{"compound": "monoclinic Fe2Co5NiPd4", "space_group": "Cm", "method": "HSE06", "calculated E_gap [eV]": 0.00}
{"compound": "tetragonal BaMgAsF", "space_group": "P4/nmm", "system": "(100) surface, 10.9-Å-thick slab", "method": "N12-SX", "calculated E_gap [eV]": 1.91}
{"compound": "delta-PtBi2", "method": "HSE06", "calculated E_gap [eV]": 0.00, "observed": "PtBi2 (β, Pa-3): band gap = 0 eV (a metal, no gap)"}
{"compound": "trigonal KNaPH", "space_group": "P3m1", "method": "TM", "calculated E_gap [eV]": 1.02}
{"compound": "W2Cr", "system": "(101) film, about 12 Å thick ({310} on the underlying cubic axes)", "method": "HSE06", "calculated E_gap [eV]": 0.00}
{"compound": "orthorhombic MgV5Ru6", "space_group": "Immm", "method": "HSE06", "calculated E_gap [eV]": 0.00}
{"compound": "orthorhombic Ge2SSe", "space_group": "Pmc21", "system": "freestanding sheet, 1L nanosheet", "method": "PBE0@PBE", "calculated E_gap [eV]": 2.30, "observed": "bulk Ge2SSe (alloy, Pnma): band gap = 1.38 eV (polarised absorption and photoreflectance)"}
{"compound": "monoclinic In3P2As", "space_group": "C2", "system": "(100) surface, 18.9-Å-thick slab", "method": "r²SCAN+D3(BJ)", "calculated E_gap [eV]": 1.13}
{"compound": "Nb5Fe", "space_group": "C2/m", "method": "HSE12s", "calculated E_gap [eV]": 0.00}
{"compound": "tetragonal NdTeCl", "space_group": "P4/nmm", "system": "(001) surface, 8.0-Å-thick slab", "method": "HSE06", "calculated E_gap [eV]": 1.80}
{"compound": "SrRh2As2", "space_group": "I4/mmm", "system": "(101) surface, 7.6 Å film", "method": "HSE06", "calculated E_gap [eV]": 0.00}
{"compound": "rhombohedral HoOF", "space_group": "R-3m", "system": "(10-11) surface, 9.7-Å-thick slab", "method": "HSE06", "remark": "doubtful", "calculated E_gap [eV]": 4.67}
{"compound": "rhombohedral Y4Zn3Sn", "space_group": "R-3m", "system": "(10-10) surface, 4.4-Å-thick slab", "method": "HSE06", "calculated E_gap [eV]": 0.00}
{"compound": "BiAlO3", "space_group": "Pcca", "system": "(001) surface, 4.9 Å film", "method": "GW (G₀W₀@r²SCAN)", "calculated E_gap [eV]": 4.59}
{"compound": "YGa3Al2", "space_group": "P-3m1", "system": "(11-20) surface, 6.8 Å film", "method": "vdW-DF-C09", "calculated E_gap [eV]": 0.00}
{"compound": "tetragonal Co3CuAl4", "space_group": "P4/mmm", "system": "(110) surface, 8.0-Å-thick slab", "method": "PBEsol", "calculated E_gap [eV]": 0.00}